Simulation summary

Sm$_{3}$Sb$_{5}$O$_{12}$ in No. 217; r²SCAN; volume 16.4 Å³/atom; vs experiment: volume = 16.80 Å³/atom (diffraction)
beta-MoMgO$_{4}$; r²SCAN; volume 13.3 Å³/atom; vs experiment: volume = 13.23 Å³/atom (293 K, diffraction)
MgSe in No. 62, nonmagnetic calculation; r2SCAN+rVV10; volume 22.0 Å³/atom
GeTa$_{2}$O$_{6}$ in No. 15; r2SCAN+rVV10; volume 12.6 Å³/atom
ordered CsIn$_{0.5}$Ga$_{0.5}$Se$_{2}$ in No. 5; r²SCAN; volume 36.8 Å³/atom
Ga$_{2}$Y$_{4}$N in No. 139; r²SCAN; volume 23.3 Å³/atom
RhSbS in No. 198; r2SCAN+rVV10; volume 18.4 Å³/atom
AlFeCa$_{3}$Si$_{3}$O$_{12}$ in No. 206; r2SCAN+U; volume 10.7 Å³/atom
PbAu$_{8}$O$_{24}$Se$_{7}$ in No. 1; optB86b-vdW; volume 15.3 Å³/atom
Tc$_{2}$NiO$_{8}$ in No. 12; r2SCAN+U+rVV10; volume 14.3 Å³/atom
PtAg$_{6}$F$_{12}$ in No. 148; r²SCAN; volume 14.9 Å³/atom
Lu6Os6Ga16Si in Fm-3m; r²SCAN; volume 17.2 Å³/atom
Ga3Al4SbAs6 in R3; HSE; volume 23.7 Å³/atom
Hf$_{12}$O$_{23}$ in No. 1; SCAN; volume 14.2 Å³/atom
cubic perovskite CrSrO$_{3}$ in No. 221; r²SCAN; volume 11.1 Å³/atom
MoScBaNaO$_{6}$ in No. 216; r²SCAN; volume 13.0 Å³/atom
SnMgN$_{2}$ in No. 33; r²SCAN; volume 13.9 Å³/atom
Cu$_{5}$Ni$_{7}$ in No. 173; r²SCAN; volume 10.9 Å³/atom
Y2IrGe2 in C2/m; r²SCAN; volume 20.7 Å³/atom
Sr8HgSn7O24 in P-1; r2SCANh; volume 13.3 Å³/atom
BeZn$_{3}$S$_{4}$ in No. 121; r2SCAN+rVV10; volume 18.0 Å³/atom
ordered Mg$_{0.5}$Zn$_{0.5}$Co$_{2}$B$_{2}$ in No. 13; r²SCAN; volume 9.6 Å³/atom
Hf$_{3}$CsN$_{4}$ in No. 194; r²SCAN; volume 14.3 Å³/atom
NdHfGeTaO8 in C2; r²SCAN; volume 11.7 Å³/atom